When CuWO4 (P-1) is measured, the bulk modulus is 139 GPa (triclinic cuproscheelite, high-pressure powder x-ray diffraction). We ran optB86b-vdW on triclinic copper tungstate (P1̄, triclinic) and found that its bulk modulus is 110 GPa. When pyrochlore Sn₂Ta₂O₇ is calculated with MS2, the energy of formation is -2.24 eV/atom. When monoclinic BaGa₂Ge₂O₈ (P2₁/c, monoclinic) is calculated with PBE+D3, the computed least direct gap is 3.35 eV. When orthorhombic Bi₆Cu₃S₁₀I (Pnma, orthorhombic) is calculated with revPBE+D3, the computed least direct gap is 0.69 eV. Experimentally, NiSi (Pnma) has a volume of 12.09 Å³/atom (diffraction). We ran PBE0 on MnP-type nickel monosilicide and found that its volume is 11.8 Å³/atom. We ran RPBE on MgCu2-type HfMo₂ and found that its net moment is 0.00 μB/atom. When RhGa3 (P42/mnm) is measured, the formation enthalpy is -179.6 kJ/mol (powder, high-temperature direct synthesis calorimetry). We ran PET-OMATPES (a learned potential that was trained on r²SCAN), at its own relaxed structure and not DFT's on tetragonal RhGa₃ (P4₂/mnm, tetragonal) and found that its energy of formation is -0.43 eV/atom. Experimentally, TaCl4 (C2/m) has a formation enthalpy of -705 kJ/mol (monoclinic, 298 K). When TaCl4 (C2/m) is calculated with MS2, the energy of formation is -1.37 eV/atom. When γ-Ag2WO4 (Fd-3m) is calculated with LDA, the volume is 13.5 Å³/atom. Experiment gives LiCoO2 (R-3m) a shear modulus of 80 GPa (pulse-echo ultrasound), a Young's modulus of 191 GPa (nanoindentation) and a Poisson's ratio of 0.24 (pulse-echo ultrasound). When O3-lithium cobalt oxide is calculated with PBE+D3, the isotropic shear modulus is 93.1 GPa, the isotropic Young's modulus is 233 GPa, the isotropic Poisson's ratio is 0.253, the elastic constant C11 is 363 GPa, the elastic constant C12 is 106 GPa and the elastic constant C13 is 73.3 GPa. When C15 TaV2 (Fd-3m) is calculated with HSE06, corrected for spin-orbit coupling, the energy of formation is -0.16 eV/atom. As measured, YS (Fm-3m) has a = 5.496 Å (cubic). We ran PBEsol on rock-salt yttrium monosulfide (Fm3̄m, cubic) and found that its lattice constant a is 5.459 Å. We ran HSE06 on perovskite potassium copper fluoride (I4/mcm, tetragonal) and found that its computed least direct gap is 4.61 eV. Measurements on Os (P63/mmc) find a C33 of 819.9 GPa (single crystal, 300 K), a C44 of 270 GPa (single crystal) and a C66 of 268 GPa (single crystal). When Os (P63/mmc) is calculated with LDA, the elastic constant C33 is 919 GPa, the elastic constant C44 is 282 GPa and the elastic constant C66 is 283 GPa. We ran B3LYP on cubic Laves phase ZrCr₂ and found that its energy of formation is 0.14 eV/atom. We ran PET-MAD (a learned potential that was trained on r²SCAN), at its own relaxed structure and not DFT's on Pd2HfIn (Fm-3m) and found that its energy of formation is -0.73 eV/atom. When orthorhombic calcium zirconate (Pnma, orthorhombic) is calculated with rVV10, the elastic constant C33 is 252 GPa, the elastic constant C44 is 79.0 GPa and the elastic constant C66 is 88.9 GPa. In the lab, CrB2 (P6/mmm) shows a bulk modulus of 230 GPa (powder, high-pressure X-ray diffraction). We ran BLYP on AlB2-type CrB2 (P6/mmm) and found that its bulk modulus is 226 GPa. Experimentally, V2CAs (P63/mmc) has a = 3.113 Å (powder, X-ray diffraction). When hexagonal V₂CAs (P6₃/mmc, hexagonal) is calculated with revPBE, the lattice constant a is 3.121 Å and the lattice constant c is 11.458 Å. Measurements on NaF (Fm-3m) find a longitudinal speed of sound of 5.666 km/s (isotropic speed), a transverse speed of sound of 3.34 km/s (rock salt, polycrystal) and a Debye temperature of 492 K (cubic, single crystal). When rock-salt NaF (Fm-3m) is calculated with r2SCAN, the longitudinal speed of sound is 5.95 km/s, the transverse speed of sound is 3.51 km/s and the Debye temperature is 502 K. When Co2TiSn (Fm-3m) is measured, the ordered moment is 1.03 μB (for Co, Moment per Co). When Heusler Co2TiSn (Fm-3m) is calculated with BEEF-vdW, the spin moment of Co is 1.11 μB and the spin moment of Ti is 0.09 μB. Measurements on ZrS2 (P-3m1) find a highest zone-centre phonon of 335 cm⁻¹ (Raman at room temperature). When 1T-zirconium disulfide is calculated with PET-MAD, harmonic, on a structure that the potential relaxed and DFT didn't (remark: without LO-TO splitting), the top optical phonon is 322 cm-1. Measurements on LaSb (Fm-3m) find a volume of 33.93 Å³/atom (diffraction). When rock-salt lanthanum antimonide is calculated with vdW-DF3-opt2, the volume is 34.3 Å³/atom. Experiment gives YVO4 (I41/amd) a = 7.105, c = 6.29 Å (wakefieldite). We ran r²SCAN+rVV10 on wakefieldite (yttrium orthovanadate) and found that its lattice constant a is 7.104 Å and its lattice constant c is 6.275 Å. When orthorhombic barium magnesium fluoride (Cmc2₁, orthorhombic) is calculated with r2SCAN, the cohesive energy is 5.23 eV per atom. As measured, HgCl (I4/mmm) has a = 4.48, c = 10.906 Å (calomel). When tetragonal mercurous chloride (I4/mmm, tetragonal) is calculated with BLYP, the lattice constant a is 5.065 Å and the lattice constant c is 11.203 Å. Experiment gives As2S3 (P21/c) a = 4.22, b = 9.57, c = 11.46 Å (monoclinic layered orpiment, powder XRD, on the paper's own axes). We ran HSE06+D3 on orpiment (As2S3) (P21/c) and found that its lattice constant a is 4.104 Å, its lattice constant b is 9.326 Å, its lattice constant c is 12.071 Å and its cell angle β is 109.42 degrees. When LuPO4 (I41/amd) is measured, the shear modulus is 73.3 GPa (Hill average of elastic constants measured by Brillouin scattering), the Young's modulus is 192.1 GPa (Hill average of elastic constants measured by Brillouin scattering), the Poisson's ratio is 0.31 (Hill average of elastic constants measured by Brillouin scattering), the C11 is 320 GPa (Brillouin scattering), the C12 is 36 GPa (Brillouin scattering) and the C13 is 115 GPa (Brillouin scattering). When zircon-type lutetium phosphate is calculated with SCAN, the isotropic shear modulus is 77.3 GPa, the isotropic Young's modulus is 202 GPa, the isotropic Poisson's ratio is 0.304, the elastic constant C11 is 322 GPa, the elastic constant C12 is 35.0 GPa and the elastic constant C13 is 113 GPa. Experiment gives CuGaS2 (I-42d) a band gap of 2.49 eV. When chalcopyrite copper gallium sulfide is calculated with LAK, the computed least direct gap is 1.36 eV. In experiments on CsMnBr3 (P63/mmc), the volume is 32.76 Å³/atom (diffraction). We ran LAK on hexagonal cesium manganese bromide (P6₃/mmc, hexagonal) and found that its volume is 33.4 Å³/atom. We ran PBEsol on Ba9SrTi10O30 (P4) and found that its volume is 12.6 Å³/atom. In the lab, CdTe (F-43m) shows a band gap of 1.44 eV. We ran r²SCANh on zinc-blende CdTe (F-43m) and found that its computed band gap is 1.65 eV.